Simulation summary

## CuNb$_{11}$O$_{12}$ (#139)
vdW-DF3-opt1 results
density of states within about 0.4 eV of the Fermi energy: 0.426 states/eV per atom

## NiCo$_5$Rh (#160)
PBEsol results
atomic volume: 11.0 Å³/atom

## ZnScY$_2$ (#99)
PET-OMAD-S (machine-learned potential) results
bulk modulus B: 48 GPa

## Al$_6$C$_3$N$_2$ (#166), S atom occupying a C lattice site ($\mathrm{S_{C}}$) (6-fold site), 1-in-12 replacement
r2SCAN+D4 results
substitution energy: 1.60 eV

## TiPd2Sn, (100) film, about 8 Å thick ({110} on the underlying tetragonal axes), with Pt for the outermost Pd
HSE06 results
work function φ: 4.37 eV

## ZnAu$_8$Hf$_2$ (#12), neutral Zn self-interstitial ($\mathrm{Zn_{i}}$), 33-site supercell
LDA results
density of states within about 0.4 eV of the Fermi energy: 0.349 states/eV per atom

## CaBa$_4$Te$_5$ (11$\bar{2}$0) (#166), t$_{film}$ = 9.6 Å
PBEsol results
ionization potential: 4.11 eV

## B2 PdAl (Pm-3m), Ga substituting for Pd, 25% Ga
MS-B86bl results
density of states within about 0.4 eV of the Fermi energy: 0.267 states/eV per atom

## ZrHfCl$_4$Br$_4$ (#3)
HSE06+D3(BJ) results
atomic volume: 29.1 Å³/atom

## double perovskite OsFeCa$_2$O$_6$ (0 1 0), t$_{film}$ = 11.0 Å
HISS results
remark: doubtful: the run may have ended in a false, metastable or unconverged electronic or spin state
calculated energy band gap: 1.90 eV
experiment: bulk OsFeCa2O6 (P21/c): band gap = 1.2 eV

## LiAlSi2O6 (C2/c)
r2SCAN+D3(BJ) results
atomic volume: 9.6 Å³/atom
experiment: volume = 9.73 Å³/atom (297 K, diffraction)

## Nb2S (P4/nmm)
PBEsol results
atomic volume: 16.5 Å³/atom

## SnAu$_2$SrBa (#5)
PET-MAD-S 1.6 (machine-learned potential) results
atomic volume: 28.9 Å³/atom

## Na2YScSe4 (P2/m)
TASK results
calculated energy band gap: 2.51 eV

## RhMg$_2$ (#139), neutral vacant Mg site ($\mathrm{Va_{Mg}}$), 27-site supercell
LDA results
density of states within about 0.4 eV of the Fermi energy: 0.382 states/eV per atom

## IrCa$_6$Sr$_2$ (#225)
PET-MAD-S 1.6 (machine-learned potential) results
bulk modulus B: 20 GPa